Calculated properties

When Ag2ZnGeTe4 (I-4) is calculated with r²SCAN+rVV10, the V/N is 30.0 Å³ per atom.

When Li3CuTiS4 (P6_3mc) is calculated with r²SCAN+D4, the V/N is 18.5 Å³ per atom.

When SrNiO3 (I4/mcm) (no spin) is calculated with r2SCAN meta-GGA, the V/N is 10.9 Å³ per atom.

We ran DFT (PBE) on TiVCSe (Pnma) and found that its V/N is 12.9 Å³ per atom.

We ran r²SCAN+rVV10 on K4TiMn2Sb4 (I-42m) and found that its V/N is 32.1 Å³ per atom.

When MnS2 (P-3m1) is calculated with r²SCAN+rVV10, the V/N is 18.3 Å³ per atom. When MnS2 (Pa-3) is measured, the volume is 18.76 Å³/atom (diffraction).

When Na2MgC4 (P-4m2) is calculated with r2SCAN meta-GGA, the V/N is 20.8 Å³ per atom.

We ran r2SCAN meta-GGA on KTcTlH9 (R3) and found that its V/N is 14.4 Å³ per atom.

We ran DFT (PBE) on YScPd (P-62m) and found that its V/N is 23.2 Å³ per atom.

When Ca2NiFeO4 (I4/mmm) is calculated with r2SCAN meta-GGA, the V/N is 11.6 Å³ per atom.

When Rb2K2Au9 (R-3m) is calculated with r2SCAN meta-GGA, the V/N is 25.4 Å³ per atom.

When CrNi3B4 (Pmc2_1) is calculated with r2SCAN meta-GGA, the V/N is 8.0 Å³ per atom.

We ran DFT (PBE) on LiMnCrS4 (Imma) and found that its V/N is 17.9 Å³ per atom.

We ran r²SCAN+rVV10 on corderoite (Hg3S2Cl2) and found that its V/N is 25.5 Å³ per atom. When it is measured, the volume is 25.52 Å³/atom (diffraction).

We ran r2SCAN meta-GGA on Ti2N2IBr (Pmm2) and found that its V/N is 20.3 Å³ per atom.

When Lu6Mn2Fe (P-62m) is calculated with r2SCAN meta-GGA, the V/N is 23.7 Å³ per atom.